Simulation summary

VTaO4 (I41md) was studied in PBE+U, where its magnetic moment per atom equals 0.33 μB/atom.
ordered Mg0.5Hg0.5S5 (C2/m) was studied in PBE+D3(BJ), where its density equals 3.434 g cm⁻³, its mean nearest-neighbor separation equals 2.155 Å, its unit-cell parameter a equals 8.919 Å, its b equals 7.986 Å, its unit-cell parameter c equals 7.794 Å and its β angle of the conventional unit cell equals 108.1 degrees.
Within r²SCAN+rVV10, NbS2 (P63/mmc) is found to have a lowest zone-center optical phonon frequency (negative if imaginary) of 33.06 cm-1.
Measurements on CdS (P63mc) find a Poisson's ratio of 0.364 (isotropic average of measured elastic constants). Measurements on CdS (hexagonal, class 6mm, P63mc) find a transverse speed of sound of 1800 m/s (piezoelectrically stiffened shear mode v4D). Measurements on CdS (wurtzite, P63mc) find a longitudinal speed of sound of 4.24 km/s and a Debye temperature of 219 K (0 K). Within DFT-PBE, zincblende CdS is found to have a Poisson's ratio νH in the Hill approximation of 0.354, a polycrystalline P-wave velocity of 4.085 km/s, a transverse elastic wave velocity in the polycrystal of 1.944 km/s and a Debye temperature (elastic) of 219.4 K.
As measured, LaFeO3 (Pnma) has a volume of 12.11 Å³/atom (diffraction). Within DFT-PBEsol, LaFeO3 (R-3c) (initial space group R3c) is found to have a V/N of 11.2 Å^3/atom.
hexagonal CrSi2 (-0.75% (0001) biaxial strain) was studied in DFT-r2SCAN, where its lowest zone-center optical phonon frequency (negative if imaginary) equals 212.2 cm-1.
Within DFT-PBEsol, Ga2AlP3 (I-4m2) (in the unit cell of Ga2AlAs3) is found to have a GH of 45.00 GPa, a Hill-averaged Young's modulus of 102.8 GPa, an elastic constant C11 of 113.3 GPa, an elastic constant C12 of 5.33 GPa and an elastic constant C13 of 25.25 GPa.
Hf4Nb (P-3m1) (external pressure of 0.5 GPa) was studied in DFT (LDA), where its unit-cell parameter a equals 3.131 Å, its unit-cell parameter c equals 23.79 Å, its density equals 13.27 g cm⁻³ and its mean nearest-neighbor separation equals 2.948 Å.
Within DFT-PBEsol, PdAuSn4Sb4 (C222) (+1.2% [010] uniaxial strain) is found to have a unit-cell parameter a of 6.409 Å, a b of 11.93 Å, a unit-cell parameter c of 6.497 Å, a density of 8.459 g cm⁻³, a mean nearest-neighbor separation of 2.819 Å and a distance from gold to the closest atom in its first coordination shell of 2.895 Å.
Experimentally, Ti (P63/mmc) has a shear modulus of 44 GPa (hexagonal) and a Young's modulus of 116 GPa (ultrasonic pulse-echo). Within PET-OMat-S (machine-learned potential), alpha-Ti (P63/mmc) is found to have a GH of 60.19 GPa, a Hill-averaged Young's modulus of 152.2 GPa and a total energy with respect to the face-centered cubic phase of -47.13 meV per atom.
NaInS2 (R-3m) (+1.2% (0001) biaxial strain) was studied in DFT (LDA), where its elastic strain energy equals 2.411 meV per atom and its mean in-plane stress σ∥ (positive = tensile) equals 1.567 GPa.
Within DFT-PBEsol, MgZnO2 (P-4m2) is found to have a V/N of 11.8 Å^3/atom.
RbLaTa2O7 (P4/mmm) was studied in HSE06@PBE, where its calculated direct band gap equals 4.371 eV.
In the lab, SnS2 (berndtite, P-3m1) shows a formation enthalpy of -40 kcal/mol, or -0.578 eV/atom. Within RPBE, SnS2 (I4/m) (remark: doubtful: it includes the strain energy of another functional's geometry) is found to have a formation energy from the elements of -0.20 eV/atom.
SnSi13 (R3) was studied in HSE03, where its calculated band gap equals 1.00 eV.
Within DFT-PBEsol, InGaP2 (P3m1) (+3% uniaxial strain along [11-20]) is found to have an elastic strain energy of 6.261 meV per atom and a uniaxial stress (tension positive) of 2.915 GPa.
ZrTi4N5 (I4/m) (+2% biaxial strain in the (001) plane, other dimensions held) was studied in GFN1-xTB (tight binding), where its elastic strain energy equals 13.43 meV per atom and its mean in-plane stress σ∥ (positive = tensile) equals 9.529 GPa.
La3FeAl2O9 (P4/mmm) was studied in DFT-PBEsol, where its formation energy from the elements equals -3.09 eV/atom.
Within PET-OMat-S (machine-learned potential), Fe4PtNi3 (C2/m) is found to have a lowest zone-center optical phonon frequency (negative if imaginary) of 116.9 cm-1.
CuPt-ordered GaP0.5As0.5 (R3m) (-1.5% [0001] uniaxial strain) was studied in GFN1-xTB (tight binding), where its elastic strain energy equals 1.734 meV per atom and its uniaxial stress (tension positive) equals -1.607 GPa.
Within SevenNet-0 (machine-learned potential), HfZrC2O8 (I-4m2) is found to have a formation energy from the elements of -2.31 eV/atom.
ordered Hf0.5Ti0.5C (R-3m) (-1.5% (0001) biaxial strain) was studied in DFT-r2SCAN, where its V/N equals 11.1 Å^3/atom.
Within rSCAN, Sr2RuNbO6 (I4/m) (-0.5% (001) biaxial strain) is found to have a magnetic moment per atom of 0.10 μB/atom.
Within DFT-PBEsol, In4Ga2P3Sb3 (Cm) (+1.6% biaxial strain in the (001) plane) is found to have an elastic strain energy of 3.841 meV per atom and a mean in-plane stress σ∥ (positive = tensile) of 1.404 GPa.